Calculated properties

IrNiCu intermetallic (I4mm, no. 107) (lattice fixed to that of CoNiCu) was studied in OFR2, where its density of states within about 0.2 eV of the Fermi level equals 1.077 states/eV per atom and its mean Fermi velocity equals 3.018 10⁵ m/s.
Within LDA, nickel platinum silicide (Ni₃PtSi₈) (Pm3̄m, no. 221) is found to have an energy of formation of -0.45 eV/atom.
Within MACE-MPA-0 (machine-learned potential), Ta₂Nb₄C₃N₃ (P3m1, no. 156) is found to have a lowest optical phonon at the zone centre (negative if imaginary) of 68.16 cm⁻¹.
AgMg2InO4 (I-42m) was studied in r²SCAN, where its density equals 5.038 g/cm³, its mean distance to the nearest neighbour equals 2.036 Å, its lattice constant a equals 4.776 Å, its lattice constant c equals 9.689 Å and its mean distance from the Mg site to its 4 nearest neighbours equals 1.984 Å.
GeSiS₄ (I4̄, no. 82) was studied in GGA-PBEsol, where its static permittivity equals 8.6.
Within GGA-PBEsol, ZnIn₂GeO₆ (R3, no. 146) is found to have a bulk modulus of 146 GPa.
Within GGA-PBEsol, Li₂Mg₂SbP (P4mm, no. 99) (remark: doubtful) is found to have a mean electronic relative permittivity of 9.293 and a long-wavelength refractive index (mean over directions) of 3.048.
α-Sn (Fd-3m) (-2.4% biaxial strain in the (001) plane) was studied in HSE, where its volume equals 34.2 Å³/atom. Experimentally, unstrained Sn (Fd-3m) has a volume of 34.19 Å³/atom (diffraction).